DFT results

ScRhPt2 [No. 123], -2% [100] uniaxial strain | OFR2 | volume 15.1 Å^3/atom
ordered CuIn0.5Al0.5SeS [No. 1] | r2SCAN | volume 21.3 Å^3/atom
post-perovskite MgGeO3 [Cmcm], -1% biaxial strain in the (100) plane | TPSS | volume 9.2 Å^3/atom; vs expt.: unstrained MgGeO3 (C2/c): volume 10.88 Å³/atom (293 K, diffraction)
ordered Ga0.5Al0.5N [No. 160] | r2SCAN | volume 10.9 Å^3/atom
MgSnO3 [No. 63] | r2SCAN | volume 10.8 Å^3/atom
SnGe6C [P3m1], +1.5% uniaxial strain along [0001] | r2SCAN | volume 21.7 Å^3/atom
delafossite LaCuO2 [No. 166], +3% [11-20] uniaxial strain | r2SCAN | volume 18.3 Å^3/atom; vs expt.: unstrained LaCuO2 (R-3m): volume 18.10 Å³/atom (diffraction)
TaRhCo4 [No. 216] | HSE06 | volume 12.8 Å^3/atom
HfSnSe4 [No. 8] | PET-OMat-S+D3(BJ) (machine-learned potential) | volume 25.2 Å^3/atom
Pb5SnTe6 [No. 12] | PBEsol | volume 33.1 Å^3/atom
Ta5W [No. 12] | HSE06 | volume 17.7 Å^3/atom
CaSnP2O8 [No. 12] | PBEsol | volume 12.7 Å^3/atom
AuGeTe4 [No. 12], -2.4% biaxial strain parallel to (010) | BEEF-vdW | volume 28.3 Å^3/atom
RbScO2 [No. 129] | LAK | volume 17.9 Å^3/atom; vs expt.: RbScO2 (P63/mmc): volume 14.63 Å³/atom (diffraction)
Y6Pd2LiHg3 [No. 107] | r2SCAN+SOC | volume 23.8 Å^3/atom
NbB2 [No. 59] | PBEsol | volume 10.4 Å^3/atom